Calculated properties

- europium cobalt phosphide EuCo4P3 (space group P4/mmm), under biaxial strain of -2% in the (001) plane: HSE06 atomic volume 13.3 Å³/atom
- niobium titanium vanadium oxide Nb2TiVO8 (space group Cmmm): HSE06 maximum local spin moment 1.651 μ_B
- C10H8Br2Fe (space group P21): rVV10 (remark: without LO-TO splitting) highest phonon wavenumber at q = 0 (without LO–TO splitting) 3164 1/cm [measured: highest zone-centre phonon = 3110 cm⁻¹ (powder, 295 K, FTIR in KBr pellet)]
- Mo4SiC2P (space group P-6m2): PET-OMat-S (machine-learned potential) lowest zone-center optical phonon frequency (negative if imaginary) 89.50 1/cm
- Nb-Ag compound NbAg5 (space group P4/mmm), same cell size and shape as ZrAg5: PBEsol reflectivity R(λ = 589 nm) 67.54 %, 589 nm refractive index 1.747, k at 589 nm 3.739, 193 nm refractive index 1.064, k at 193 nm 1.549
- Yb4Sb2O (space group I4/mmm), on the lattice of Yb4As2O: r2SCAN (remark: 4f levels left out) hole effective mass (harmonic mean over directions) 0.260 m_0, median of the optical transition energies 3.844 eV
- Pd5AuAgIn5 (space group Cm), +1% biaxial strain in the (100) plane: PET-OMAD-S (machine-learned potential) atomic volume 20.2 Å³/atom
- stannite BeCu2SnSe4 (space group I-42m): r2SCAN theoretical E_gap 0.00 eV
- reidite (ZrSiO4) (space group I41/a), at 16 GPa: rigid-ion Morse (force field) atomic volume 9.4 Å³/atom [measured: ZrSiO4 (I41/a) at ambient pressure: volume = 9.81 Å³/atom (diffraction)]
- Ba-Au-Ag compound BaAuAg (space group C2/m), -1.5% uniaxial strain parallel to [100]: PBEsol atomic volume 27.3 Å³/atom
- K2LiAg3V2O8 (space group P-4), under biaxial strain of +2% in the (001) plane: r2SCAN theoretical E_gap 1.89 eV
- Ta-Co compound TaCo (space group Pnma): r2SCAN lattice constant a 5.614 angstrom, length of lattice vector b 3.992 angstrom, lattice parameter c 5.024 angstrom, ρ_calc 14.15 g/cc, mean nearest-neighbor separation 2.512 angstrom